Calculated properties

According to GGA-PBEsol, Ti3Nb3Al2C4 in P3m1, No. 156 (+0.5% biaxial strain in the (0001) plane) has an electronic DOS in a window of about ±0.4 eV centered on the Fermi energy of 0.326 states/eV per atom, a strain energy of 0.658 meV atom⁻¹ and an average in-plane stress (σxx + σyy)/2 (tensile > 0) of 1.845 GPa.

According to r²SCAN, silicon carbide in I-4m2, No. 119 (+2% biaxial strain in the (001) plane) has a volume per atom of 10.9 Å^3/atom. In experiments on unstrained SiC (24-layer polytype, R3m), the volume is 10.37 Å³/atom (diffraction).

According to PET-MAD-S 1.6 (machine-learned potential), delta-AuSn in P63/mmc, No. 194 (-2% uniaxial strain along [11-20]) has a volume per atom of 22.9 Å^3/atom. In the lab, unstrained AuSn (P63/mmc) shows a volume of 22.35 Å³/atom (diffraction).

At the GFN1-xTB (tight binding) level, zinc-blende SiGe shows a volume per atom of 23.1 Å^3/atom.

According to PET-MAD-S 1.6 (machine-learned potential), In3GaN3As in Pm, No. 6 (-3.6% uniaxial strain along [100]) has a strain energy of 11.92 meV atom⁻¹ and a uniaxial normal stress (compression negative) of -6.115 GPa.

At the Stillinger-Weber (force field) level, CdZn3S3Se in P3m1, No. 156 shows a volume per atom of 21.8 Å^3/atom.

At the GGA-PBEsol level, InAlPSb in P3m1, No. 156 shows a volume per atom of 27.0 Å^3/atom.

At the SevenNet-l3i5 (machine-learned potential) level, Pd4GeSi3 in Pm, No. 6 (remark: without LO-TO splitting) shows a maximum zone-center phonon frequency (no LO-TO splitting) of 329 cm-1.

According to GGA-PBEsol, Li12Sc4SO11 in Amm2 has a lowest Γ-point phonon frequency excluding acoustic modes (imaginary reported as negative) of -193.6 cm-1.

According to GGA-PBEsol, Pb2SnTiO6 in P4mm has a lowest Γ-point phonon frequency excluding acoustic modes (imaginary reported as negative) of -90.95 cm-1 and a mean clamped-ion dielectric constant of 6.768.

At the GGA-PBEsol level, YInSc5N7 in Cm, No. 8 (+1% biaxial strain in the (001) plane) shows a strain energy of 2.895 meV atom⁻¹ and an average in-plane stress (σxx + σyy)/2 (tensile > 0) of 4.035 GPa.

At the revTPSS level, Tl4PtNiH4 in P4/mmm, No. 123 shows an electronic DOS in a window of about ±0.2 eV centered on the Fermi energy of 0.213 states/eV per atom.

At the SevenNet-0 (machine-learned potential) level, calcium metatantalate in Fm-3m, No. 225 shows a longitudinal acoustic velocity (polycrystalline average) of 7.195 km s⁻¹, an aggregate shear-wave velocity VS of 3.972 km s⁻¹ and a ΘD (elastic) of 548.2 K.

According to GGA-PBEsol, Ca2SbCl in P3m1, No. 156 has a lowest Γ-point phonon frequency excluding acoustic modes (imaginary reported as negative) of 75.22 cm-1.

At the LDA level, PbSnTi2O6 in P4/mmm, No. 123 (on the lattice of PbSnHf2O6) shows a computed smallest valence-to-conduction band gap at the same k-point of 1.421 eV.

According to GGA-PBE, ZrNb3O8 in Cm, No. 8 has a formation energy from the elements of -2.71 eV atom⁻¹.